Q: What does harmonic phonons in HSE06 (as a correction to r²SCAN's) give for pyrite-type N₂Si?
A: The wavenumber of the lowest-lying q = 0 optical phonon at the HSE06 level (negative for an unstable mode) is 420 cm-1, the ω_max(Γ) (HSE06, no LO-TO splitting) is 1085 cm-1, the minimum HSE06 phonon frequency at q-points that double the primitive cell (imaginary shown as negative) is 313 cm-1, the largest imaginary phonon frequency (HSE06, given as negative, 0 if none) is 0 cm-1, the HSE06 maximum phonon frequency ω_max is 1086 cm-1 and the average phonon frequency (HSE06) is 686 cm-1.

Task: estimate the harmonic phonons in HSE06 (as a correction to r²SCAN's) result for Li2O2 (C2/m) (element: Li).
Answer: wavenumber of the lowest-lying q = 0 optical phonon at the HSE06 level (negative for an unstable mode) 225 cm-1, ω_max(Γ) (HSE06, no LO-TO splitting) 947 cm-1, HSE06 frequency of the lowest cell-doubling zone-boundary mode (imaginary modes shown as negative) 111 cm-1, largest imaginary phonon frequency (HSE06, given as negative, 0 if none) 0 cm-1, HSE06 maximum phonon frequency ω_max 947 cm-1 and average phonon frequency (HSE06) 414 cm-1
As measured, Li2O2 (P63/mmc) has a highest zone-centre phonon of 790 cm⁻¹ (powder, Raman).

Q: What does harmonic phonons in HSE06 (as a correction to r²SCAN's) give for rutile germanium dioxide (element: Ge)?
A: The wavenumber of the lowest-lying q = 0 optical phonon at the HSE06 level (negative for an unstable mode) is 173 cm-1, the ω_max(Γ) (HSE06, no LO-TO splitting) is 866 cm-1, the HSE06 frequency of the lowest cell-doubling zone-boundary mode (imaginary modes shown as negative) is 135 cm-1, the largest imaginary phonon frequency (HSE06, given as negative, 0 if none) is 0 cm-1, the HSE06 maximum phonon frequency ω_max is 866 cm-1 and the average phonon frequency (HSE06) is 459 cm-1.
Experimentally, GeO2 (P42/mnm) has a highest zone-centre phonon of 870 cm⁻¹ (rutile, single crystal, B2g, Raman).

Q: What does harmonic phonons in HSE06 (as a correction to r²SCAN's) give for Be3N2 (Ia-3)?
A: The wavenumber of the lowest-lying q = 0 optical phonon at the HSE06 level (negative for an unstable mode) is 398 cm-1, the ω_max(Γ) (HSE06, no LO-TO splitting) is 1015 cm-1, the minimum HSE06 phonon frequency at q-points that double the primitive cell (imaginary shown as negative) is 230 cm-1, the largest imaginary phonon frequency (HSE06, given as negative, 0 if none) is 0 cm-1, the HSE06 maximum phonon frequency ω_max is 1081 cm-1 and the average phonon frequency (HSE06) is 642 cm-1.

Task: estimate the harmonic phonons in HSE06 (as a correction to r²SCAN's) result for PPtSi (P2₁/c) (element: Pt).
Answer: wavenumber of the lowest-lying q = 0 optical phonon at the HSE06 level (negative for an unstable mode) 99 cm-1, ω_max(Γ) (HSE06, no LO-TO splitting) 492 cm-1, HSE06 frequency of the lowest cell-doubling zone-boundary mode (imaginary modes shown as negative) 65 cm-1, largest imaginary phonon frequency (HSE06, given as negative, 0 if none) 0 cm-1, HSE06 maximum phonon frequency ω_max 496 cm-1 and average phonon frequency (HSE06) 280 cm-1

Q: What does harmonic phonons in HSE06 (as a correction to r²SCAN's) give for lithium oxide (Li₁₆O₇) (Fm3̄m) (element: O)?
A: The wavenumber of the lowest-lying q = 0 optical phonon at the HSE06 level (negative for an unstable mode) is 196 cm-1, the ω_max(Γ) (HSE06, no LO-TO splitting) is 717 cm-1, the HSE06 frequency of the lowest cell-doubling zone-boundary mode (imaginary modes shown as negative) is 146 cm-1, the largest imaginary phonon frequency (HSE06, given as negative, 0 if none) is 0 cm-1, the HSE06 maximum phonon frequency ω_max is 717 cm-1 and the average phonon frequency (HSE06) is 422 cm-1.

Task: estimate the harmonic phonons in HSE06 (with PBEsol+U's Born charges) result for Ba₄FeO₁₂Sb₂Sr (Fmm2) (element: Sr).
Answer: wavenumber of the lowest-lying q = 0 optical phonon at the HSE06 level (negative for an unstable mode) -26 cm-1, ω_max(Γ) (HSE06, no LO-TO splitting) 763 cm-1, HSE06 frequency of the lowest cell-doubling zone-boundary mode (imaginary modes shown as negative) -68 cm-1, largest imaginary phonon frequency (HSE06, given as negative, 0 if none) -68 cm-1 and HSE06 maximum phonon frequency ω_max 814 cm-1

Q: What does harmonic phonons in HSE06 (as a correction to r²SCAN's) give for lanthanum zinc tin oxide (La₂ZnSnO₆) (P2₁/c) (element: Sn)?
A: The wavenumber of the lowest-lying q = 0 optical phonon at the HSE06 level (negative for an unstable mode) is 80 cm-1, the ω_max(Γ) (HSE06, no LO-TO splitting) is 648 cm-1, the HSE06 frequency of the lowest cell-doubling zone-boundary mode (imaginary modes shown as negative) is 61 cm-1, the largest imaginary phonon frequency (HSE06, given as negative, 0 if none) is 0 cm-1, the HSE06 maximum phonon frequency ω_max is 648 cm-1 and the average phonon frequency (HSE06) is 297 cm-1.

Task: estimate the harmonic phonons in HSE06 (as a correction to r²SCAN's) result for chalcopyrite NaPN2 (I-42d).
Answer: wavenumber of the lowest-lying q = 0 optical phonon at the HSE06 level (negative for an unstable mode) 149 cm-1, ω_max(Γ) (HSE06, no LO-TO splitting) 1138 cm-1, minimum HSE06 phonon frequency at q-points that double the primitive cell (imaginary shown as negative) 95 cm-1, largest imaginary phonon frequency (HSE06, given as negative, 0 if none) 0 cm-1, HSE06 maximum phonon frequency ω_max 1223 cm-1 and average phonon frequency (HSE06) 520 cm-1